Computed values

[LDA (VWN)] InTe-II: calculated bandgap energy = 0.00 eV [measured: InTe (tetragonal TlSe-type, I4/mcm): band gap 0.4 eV (77 K, scanning tunnelling spectroscopy)]
[LDA] SnO, atomically thin sheet: calculated bandgap energy = 2.84 eV